Simulation summary

Task: estimate the r2SCAN meta-GGA result for monoclinic Zr4C3 (C2/m, #12).
Answer: calculated bandgap energy 0.00 eV

Q: What does r2SCAN meta-GGA give for orthorhombic ZnGa2SiO6 (Cmcm, #63)?
A: The calculated bandgap energy is 3.55 eV.

Q: What does r2SCAN meta-GGA give for monoclinic Al3O4(OH) (C2, #5)?
A: The calculated bandgap energy is 7.03 eV.

Task: estimate the HSE06 hybrid DFT result for monoclinic diboron trioxide (C2, #5).
Answer: calculated bandgap energy 7.62 eV
In experiments on B2O3 (α, hexagonal, P3121), the band gap is 9.0 eV.

Q: What does HSE06 hybrid DFT give for tetragonal LiMo4Co5Ge5 (I-4, #82)?
A: The calculated bandgap energy is 1.23 eV.

Q: What does HSE06 hybrid DFT give for cubic dilithium tetrafluoroberyllate (Fd-3m, #227)?
A: The calculated bandgap energy is 11.62 eV.

Q: What does GW (G0W0@HSE06) give for triclinic tungstia (P-1, #2)?
A: The calculated bandgap energy is 3.50 eV.
Experiment gives WO3 (P-1) a band gap of 2.75 eV (triclinic delta).

Q: What does r2SCAN meta-GGA give for tetragonal La2V3N (P4/nmm, #129) (without spin polarization)?
A: The calculated bandgap energy is 0.00 eV.

Task: estimate the HSE06 hybrid DFT result for HgCdO2 (Pmma).
Answer: calculated bandgap energy 0.00 eV

Q: What does HSE06 hybrid DFT give for monoclinic Lu3RhO6 (P21/c, #14)?
A: The calculated bandgap energy is 3.73 eV.

Q: What does r2SCAN+rVV10 give for Rb2K2ZrPo4 (Pnma)?
A: The calculated bandgap energy is 1.98 eV.

Q: What does r2SCAN meta-GGA give for trigonal ThCuAsSe (P3m1, #156)?
A: The calculated bandgap energy is 1.22 eV.

Task: estimate the r2SCAN+rVV10 result for monoclinic Ge2MoO7 (P21, #4).
Answer: calculated bandgap energy 3.27 eV

Q: What does SCAN give for SrScZrAs3 (P21/m)?
A: The calculated bandgap energy is 0.00 eV.

Task: estimate the r2SCAN+rVV10 result for rhombohedral LaCr3As3 (R3m, #160).
Answer: calculated bandgap energy 0.00 eV

Q: What does HSE06 hybrid DFT give for RbAl(SeO4)2 (P-3)?
A: The calculated bandgap energy is 5.86 eV.

Task: estimate the r2SCAN+rVV10 result for CoIr2S5 (C2/c).
Answer: calculated bandgap energy 0.00 eV

Q: What does HSE06 hybrid DFT give for trigonal SrAs2O6 (P-31m, #162)?
A: The calculated bandgap energy is 5.67 eV.

Q: What does r2SCAN+rVV10 give for tetragonal Pd2SeS (P-4, #81)?
A: The calculated bandgap energy is 0.00 eV.

Task: estimate the HSE06 hybrid DFT result for Li2Ba4TiTcO6F6 (I4/mmm).
Answer: calculated bandgap energy 2.62 eV

Task: estimate the r2SCAN meta-GGA result for orthorhombic Co3RhSi2 (Pmn21, #31).
Answer: calculated bandgap energy 0.00 eV

Task: estimate the r2SCAN+U result for orthorhombic Li2MgFeO4 (Pmn21, #31).
Answer: calculated bandgap energy 0.50 eV

Task: estimate the HSE06 hybrid DFT result for orthorhombic Se2Br (Pnma, #62).
Answer: calculated bandgap energy 1.31 eV

Q: What does r2SCAN meta-GGA give for La2InAl (Fm-3m)?
A: The calculated bandgap energy is 0.00 eV.